First-principles data

rhodium(III) oxide in R3̄c; HSE06+D3; calculated Eg^dir: 2.76 eV [experimental value: Rh2O3 (III, Pbca): band gap = 1.2 eV]
AgAuTe₄ in P2/c; r2SCANh; elastic tensor component C33: 78.7 GPa; elastic tensor component C44: 15.5 GPa; elastic tensor component C66: 24.0 GPa
α-bismuth oxide, based on the r2SCAN crystal structure; RPA; ΔHf: -1.30 eV/atom [experimental value: formation enthalpy = -574 kJ/mol (monoclinic, 298 K)]
post-perovskite CaO₃Pt; PBEsol; elastic tensor component C33: 324 GPa; elastic tensor component C44: 66.7 GPa; elastic tensor component C66: 85.5 GPa
zero-dimensional perovskite tetracesium lead hexabromide; rVV10; a: 13.618 angstrom; lattice constant c: 17.283 angstrom [experimental value: a = 13.719, c = 17.308 Å (trigonal zero-dimensional halide, powder, 298 K, hexagonal setting, synchrotron XRD)]
spinel zinc ferrite; r2SCAN+U, at 300 K with vibrations; volume: 10.9 Å^3/atom [experimental value: volume = 10.74 Å³/atom (diffraction)]
Li2SiO3 in Cmc21, on the r2SCAN structure; HSE06; calculated Eg^dir: 7.50 eV
indium arsenide; PBEsol; aggregate shear modulus: 26.6 GPa; isotropic Young's modulus: 68.8 GPa; polycrystalline Poisson's ratio ν: 0.294; elastic tensor component C11: 78.6 GPa; elastic tensor component C12: 44.2 GPa; elastic tensor component C13: 44.2 GPa [experimental value: shear modulus = 28 GPa, Young's modulus = 74 GPa, Poisson's ratio = 0.3, C11 = 83.3 GPa (cubic ZnS structure), C12 = 45.4 GPa (cubic, single crystal, 298 K)]
chromium tetraphosphide in C2/c; MS2; spin magnetic moment of Cr: 1.36 μB
B₅BaKO₉ in P2₁/c, based on the r2SCAN crystal structure; HSE06; calculated band gap: 6.81 eV
lithium gallate in Pna2₁; PBEsol; a: 5.398 angstrom; b: 6.365 angstrom; lattice constant c: 5.014 angstrom [experimental value: a = 5.406, c = 5.013 Å (on the paper's own axes)]
spinel CdIn2O4 in Fd-3m; PBE; a: 9.313 angstrom [experimental value: a = 9.165 Å (spinel)]
Heusler GaNi₂Ti in Fm3̄m; revPBE+D3; ΔHf: -0.61 eV/atom [experimental value: formation enthalpy = -170 kJ/mol, or -0.4405 eV/atom (298 K, direct reaction calorimetry)]
tin selenohypodiphosphate in P2₁/c; LDA; volume: 23.7 Å^3/atom [experimental value: volume = 25.23 Å³/atom (diffraction)]
Nb₂O₁₅Pb₂Se₄ in C2/c, based on the r2SCAN crystal structure; PBE0; calculated Eg^dir: 4.62 eV
Al₂Ca₃O₁₂Si₃ in Ia3̄d; BLYP; electronic contribution to the dielectric constant: 3.16
C15 ZrCr2 in Fd-3m; vdW-DF-cx; elastic tensor component C33: 261 GPa; elastic tensor component C44: 57.2 GPa; elastic tensor component C66: 57.2 GPa
Ba₄O₁₀Ru₃ in Cmce; MS2; spin magnetic moment of Ru: 0.90 μB [experimental value: ordered moment = 1 μB (for Ru, roughly, the largest, on the Ru at the trimers' ends)]
USi3 in Pm-3m; vdW-DF3-opt2; volume: 16.2 Å^3/atom [experimental value: volume = 16.36 Å³/atom (diffraction)]
Rb2AgVS4 in Fddd; PBE+U; calculated band gap: 1.50 eV
AlC₃Ta₄ MAX phase; HSE06; ΔHf: -0.62 eV/atom
ilmenite (iron(II) titanate); B3LYP; aggregate shear modulus: 63.7 GPa; isotropic Young's modulus: 169 GPa; polycrystalline Poisson's ratio ν: 0.328
barium manganese arsenide in I4/mmm; PBE; volume: 22.4 Å^3/atom
CdI2-type tin diselenide; HSE06; volume: 29.3 Å^3/atom [experimental value: volume = 25.73 Å³/atom (diffraction)]
DyVO4 in I41/amd; PBE; volume: 13.6 Å^3/atom [experimental value: volume = 13.42 Å³/atom (diffraction)]
CsGdHgSe₃ in Cmcm; optB88-vdW; spin magnetic moment of Gd: 6.88 μB
ZnAs2 in P21/c, on the r2SCAN structure; mTASK; calculated Eg^dir: 1.03 eV [experimental value: band gap = 1.05 eV (monoclinic, exciton optical spectroscopy)]
monoclinic gallium telluride; r2SCAN0; volume: 31.9 Å^3/atom [experimental value: volume = 29.94 Å³/atom (diffraction)]
zinc-blende cadmium sulfide in F4̄3m; LDA; bulk modulus K: 68 GPa [experimental value: CdS (wurtzite, P63mc): bulk modulus = 62 GPa (298 K)]
BaHgS₂ in Pmc2₁; BLYP; volume: 31.1 Å^3/atom [experimental value: volume = 27.86 Å³/atom (296 K, diffraction)]
V4O7 in P-1; HSEsol; Debye temperature θD: 711 K [experimental value: Debye temperature = 729 K]
AuITe in P2₁/c; r2SCAN+D3; a: 7.308 angstrom; b: 7.696 angstrom; lattice constant c: 7.315 angstrom; β: 105.67 ° [experimental value: a = 7.313, b = 7.624, c = 7.255 Å (crystal structure determination, on the paper's own axes)]